{"compound": "TiRu2Os3Al4", "space_group": "R-3m", "method": "DFT (r2SCAN)", "bulk modulus B [GPa]": 243}
{"compound": "AuBS2", "space_group": "Ibam", "method": "HSEsol", "calculated band gap E_g [eV]": 0.3}
{"compound": "YAgAl", "space_group": "P-62m", "method": "DFT (r2SCAN)", "average volume per atom [A^3/atom]": 21}
{"compound": "Cs2PbF6", "space_group": "P-3m1", "method": "derived from G₀W₀@HSE06", "G₀W₀ quasiparticle gap opening relative to HSE06 [eV]": 2.23}
{"compound": "CdCr2O5", "space_group": "C2/c", "method": "DFT-PBE", "magnetic moment per atom [μ_B/atom]": 0.5}
{"compound": "MgInGaTe4", "space_group": "I-4", "system": "gap: HSE06, wavelength: 589, thickness: 500", "method": "an independent-particle absorption spectrum with spin-orbit coupling (PBE, with HSE06's shift)", "calculated absorption onset relative to the band gap with spin–orbit coupling [eV]": 0.07, "spread of the absorption onset energy E_onset between polarisations (with SOC) [eV]": 0.06, "α_SOC(589 nm) [per μm]": 1.83, "upper limit of solar power conversion efficiency (PCE) for a 500 nm film with SOC included [%]": 21.0, "refractive index at 589 nm including spin-orbit coupling": 3.34, "double refraction at a wavelength of 589 nm with spin-orbit effects included": 0.048}
{"compound": "SrRh3Ga2", "space_group": "P6/mmm", "method": "linear response in PBEsol", "electron-phonon coupling constant λ": 0.67}
{"compound": "SrZn2P2", "space_group": "P-3m1", "method": "hybrid DFT (HSE06)", "calculated band gap E_g [eV]": 1.5, "measured": "band gap 1.7 eV (powder, diffuse reflectance)"}